We ran HSE06 hybrid DFT on Ba4As2Te in I-42d, tetragonal and found that its calculated least direct gap is 1.76 eV and its calculated band gap with spin-orbit coupling is 1.64 eV. When AgB3O5 in P2_12_12_1, orthorhombic is calculated with HSE06 hybrid DFT, the calculated least direct gap is 4.04 eV, the calculated band gap with spin-orbit coupling is 4.02 eV, the density is 3.24 g/cm³ and the energy above competing phases is 27 meV/atom. We ran HSE06 hybrid DFT on Cd4Al6Te13 in I-43m, cubic and found that its calculated least direct gap is 1.24 eV. When CuGaTeS in Cc, monoclinic is calculated with HSE06 hybrid DFT, the calculated least direct gap is 1.65 eV, the calculated band gap with spin-orbit coupling is 1.57 eV, the density is 5.30 g/cm³ and the energy above competing phases is 39 meV/atom. When CaMg2N2 in P-3m1, trigonal is calculated with HSE06 hybrid DFT, the calculated least direct gap is 3.27 eV, the density is 2.97 g/cm³ and the energy above competing phases is -46 meV/atom. Measurements on it find a band gap of 3.2 eV (trigonal P-3m1, powder, 300 K, diffuse reflectance). When Li4Ba6Mg2NF17 in P4/mmm, tetragonal is calculated with HSE06 hybrid DFT, the calculated least direct gap is 2.06 eV and the calculated band gap with spin-orbit coupling is 1.83 eV. We ran HSE06 hybrid DFT on Ba2GaTaO6 in P6_3mc, hexagonal and found that its calculated least direct gap is 5.38 eV and its calculated band gap with spin-orbit coupling is 5.33 eV. When KMnS2 in P-1, triclinic is calculated with HSE06 hybrid DFT, the calculated least direct gap is 1.95 eV.